When BaTaO3 (P4/mmm) is calculated with HISS+SOC, the calculated E_g is 0.00 eV. We ran hybrid DFT (HSE06) on In2AlAs3 (Cm) (in the unit cell of In2AlSb3) and found that its calculated E_g is 0.00 eV. When BaNb2O6 (barium metaniobate) (Pbam) is calculated with hybrid DFT (HSE06), the calculated E_g is 4.13 eV. As measured, BaNb2O6 (C2221) has a band gap of 3.77 eV (powder, diffuse reflectance). We ran hybrid DFT (HSE06) on eta-AuSn4 (Ccce) (+1.5% [100] uniaxial strain) and found that its calculated E_g is 0.00 eV. We ran hybrid DFT (HSE06) on ScAl2N3 (Imm2) and found that its calculated E_g is 3.73 eV. When ordered PtS0.75Se1.25 (P3m1) is calculated with HSE06+D3(BJ) (remark: doubtful: it relaxed to a cell whose proportions differ from the given one's by over 8%), the calculated E_g is 0.00 eV. We ran HSE06+D3(BJ) on ordered In0.5Ga0.5I3 (C2) (in the unit cell of InGaAt6) and found that its calculated E_g is 2.10 eV. We ran hybrid DFT (HSE06) on yavapaiite-type BaSnP2O8 and found that its calculated E_g is 5.97 eV. Experimentally, it has an optical gap of 3.65 eV (UV absorption edge, UV-Vis absorption). When Sc3SiTe2 (Immm) is calculated with N12, the calculated E_g is 0.00 eV. When KAgF2 (P6_3/mmc) is calculated with hybrid DFT (HSE06), the calculated E_g is 3.60 eV. When InSbTe3 (R3m) (+3% shear strain between [1-100] and [0001]) is calculated with HSE06+D3(BJ), the calculated E_g is 0.24 eV. We ran M08-HX on rhombohedral aluminum carbide (R-3m) (shear strain of +2.25% between the [1-100] and [0001] directions) and found that its calculated E_g is 4.55 eV. As measured, unstrained Al4C3 (R-3m) has a band gap of 3.0 eV (approximate value). When CsCaCO3F (P-6m2) is calculated with DD-r2SCANH, the calculated E_g is 8.49 eV. We ran DFT (r2SCAN) on La2AgAuIn2Ga4 (C2) ((001) in-plane biaxial strain of +1.6%) and found that its calculated E_g is 0.00 eV. When AgAu2PSe4 (I222) (1.5 GPa) is calculated with hybrid DFT (HSE06), the calculated E_g is 1.60 eV. When Ba3In2O6 (I4/mmm) (-2% biaxial strain in the (110) plane) is calculated with M08-SO, the calculated E_g is 4.31 eV. As measured, unstrained Ba3In2O6 (tetragonal, I4/mmm) has a band gap of 2.8 eV (powder).